Formula & Symmetry & Functional & Δn & Index of refraction & experimental value \\
\hline
Mg$_4$CdTe$_5$ & P3m1, trigonal & HSEsol, of the electrons alone, at long wavelengths & 0.023 & 2.315 & - \\
Ba$_5$Mo$_2$N$_7$ & P-1, triclinic & r2SCAN, of the electrons alone, at long wavelengths & 0.106 & 2.430 & - \\
K2Cd2Ge2O7 & P-31m & PBE0, of the electrons alone, at long wavelengths & 0.027 & 1.799 & - \\
Zn3Ta2O8 & C2/c & r2SCAN, of the electrons alone, at long wavelengths & 0.071 & 2.039 & - \\
La2SeS2 & P-3m1 & r2SCAN, of the electrons alone, at long wavelengths & 0.030 & 2.515 & - \\
Mg$_2$HgS$_3$ & Fdd2, orthorhombic & r2SCAN, of the electrons alone, at long wavelengths & 0.013 & 2.204 & - \\
weberite-type Dy$_3$TaO$_7$ & C222$_1$, orthorhombic & r2SCAN0, of the electrons alone, at long wavelengths & 0.037 & 1.961 & - \\
RaSr$_3$Ti$_4$O$_{12}$ & I4mm, tetragonal & r2SCANh, of the electrons alone, at long wavelengths & 0.079 & 2.254 & - \\
melilite-type Sr$_2$CoGe$_2$O$_7$ & - & HSE06, on the structure from r2SCAN+U, of the electrons alone, at long wavelengths & 0.013 & 1.726 & - \\
BaSrO$_2$ & R-3m, rhombohedral & HSEsol, of the electrons alone, at long wavelengths & 0.002 & 1.899 & - \\
Sm$_3$AlS$_6$ & Cmc2$_1$, orthorhombic & r2SCAN, of the electrons alone, at long wavelengths & 0.054 & 2.399 & - \\
cubic magnesium germanide & - & r2SCAN, of the electrons alone, at long wavelengths & 0.000 & 3.598 & refractive index 3.9 (at 550 nm, approximate value) \\
ThTa$_2$O$_7$ & C2/m, monoclinic & HSE06, of the electrons alone, at long wavelengths & 0.137 & 2.151 & - \\
KTiIO6 & P312 & HSE06, of the electrons alone, at long wavelengths & 0.363 & 1.769 & - \\
wurtzstannite copper cadmium germanium sulfide & - & r2SCAN, of the electrons alone, at long wavelengths & 0.128 & 2.797 & - \\
BaLu$_2$Te$_4$ & Pnma, orthorhombic & r2SCAN, of the electrons alone, at long wavelengths & 0.093 & 2.748 & - \\
zinc-blende beryllium polonide & F-43m, cubic & r2SCAN, of the electrons alone, at long wavelengths & 0.000 & 2.894 & - \\
La$_3$BiSe$_6$ & Cmc2$_1$, orthorhombic & r2SCAN, of the electrons alone, at long wavelengths & 0.290 & 2.776 & - \\
LuGaO3 & P63cm & r2SCAN, of the electrons alone, at long wavelengths & 0.005 & 1.991 & - \\
orthorhombic diantimony trioxide & Pccn, orthorhombic & r2SCANh, of the electrons alone, at long wavelengths & 0.179 & 2.130 & size of the birefringence 0.17 (valentinite, single crystal), refractive index 2.35 (valentinite, at 589 nm, anisotropic crystal) \\
CaCd$_3$O$_4$ & Cmmm, orthorhombic & r2SCANh, of the electrons alone, at long wavelengths & 0.012 & 2.157 & - \\
ZnAlAsS & R3m & r2SCANh, of the electrons alone, at long wavelengths & 0.015 & 2.545 & - \\
AlTi2O5 & Cmcm & HSE06, on the structure from r2SCAN+U, of the electrons alone, at long wavelengths & 8.242 & 6.229 & - \\
orthorhombic copper zinc silicon selenide & - & r2SCANh, of the electrons alone, at long wavelengths & 0.084 & 2.678 & - \\
MgTa2O6 & P42/mnm & r2SCANh, of the electrons alone, at long wavelengths & 0.094 & 2.109 & refractive index 2.07 (in the basal plane, direct focusing in a polarizing microscope) \\
manganese(II) orthosilicate olivine & - & HSE06, on the structure from r2SCAN+U, of the electrons alone, at long wavelengths & 0.041 & 1.802 & size of the birefringence 0.047 (tephroite, at 589 nm), refractive index 1.807 (tephroite, natural mineral) \\
CaPdF$_4$ & I4/mcm, tetragonal & r2SCAN, of the electrons alone, at long wavelengths & 0.077 & 1.667 & - \\
SrHf(BO$_3$)$_2$ & R-3, rhombohedral & PBE0, of the electrons alone, at long wavelengths & 0.118 & 1.728 & - \\
AgHg$_2$GaS$_4$ & I-42m, tetragonal & HSE06, of the electrons alone, at long wavelengths & 0.025 & 2.590 & - \\
SrGa2As2O7 & R32 & HSE06, of the electrons alone, at long wavelengths & 0.102 & 1.714 & - \\
CaY$_2$O$_4$ & Pnma, orthorhombic & PBE0, of the electrons alone, at long wavelengths & 0.045 & 1.920 & - \\
MgZnS2 & P-4m2 & r2SCAN, of the electrons alone, at long wavelengths & 0.030 & 2.130 & - \\